Simulation summary

compound; space group; system; method; remark; computed band gap [eV]; expt.
tetragonal CaLi2AsP; #107; keeping the Li2BaAsP lattice; WC; -; 0.00; -
MgGeO3; P21/m; -; HSE06+D3; -; 5.20; MgGeO3 (Pbca): optical gap 5.68 eV (polycrystal, 295 K, diffuse reflectance)
rhombohedral SnTiHfS6; #148; -; LDA; doubtful: the gap is so narrow that the bands may be crossed or inverted; 0.08; -
GdAsO4; I41/a; on the lattice of GdTaO4; HSE06; -; 5.61; -
rhombohedral NbZr4CN4; #160; +2.4% equibiaxial strain in (0001); r2SCAN; -; 0.00; -
cubic Cd3Ni; #221; -; LDA; -; 0.00; -
BaK2GeSSe3; P1; -; HSE06; -; 3.05; -
orthorhombic Zr2TiC2; #71; +2% equibiaxial strain in (001); HSE12; -; 0.00; -
tetragonal Al4GaN2P3; #119; ε_[001] = +0.5%, uniaxial; LAK; -; 0.51; -
WCo2Ni; P4/mmm; -1.2% uniaxial strain along [001]; r2SCAN; -; 0.00; -
trigonal Ge2Ga2S5; #164; -; MS2; -; 0.00; -
tetragonal magnesium antimonate (MgSb2O6); #113; keeping the MgBi2O6 lattice; HSE06; -; 1.20; unstrained MgSb2O6 (P42/mnm): optical gap 4.05 eV (the middle of three measurements from 3.86 to 4.3 eV, at an unstated temperature)
rhombohedral Al4Fe2Mn; #166; at a pressure of 20 GPa; PBEsol+DMFT; -; 0.00; -
tetragonal CuRu2Ti3; #123; ε_[001] = +1.6%, uniaxial; PBEsol; -; 0.00; -
orthorhombic RhCoTiSi; #65; -; r2SCAN; -; 0.00; -
monoclinic Pt5Ir; #12; -; HSE12; -; 0.00; -
Pd2Ni3B2; C2/m; -; PBEsol; -; 0.00; -
La3FeSn; P4mm; -; HSE06; -; 0.00; -
monoclinic CaAg2I4; #12; -; HSE06; -; 3.33; -
RbKNaP; P63mc; -; sX-LDA; -; 0.45; -
orthorhombic In2CrSe2S2; #74; without spin polarization; r2SCAN; -; 0.00; -
P2OS2; C2/m; -; HSE06+D3; -; 2.13; -
orthorhombic MoV2O8; #35; +2% equibiaxial strain in (010), other strain components zero; WC; -; 0.74; -
trigonal Cu2SnIn; #164; 50% unlike-species pairs, P-3m1 ordering; HSE06; -; 0.00; -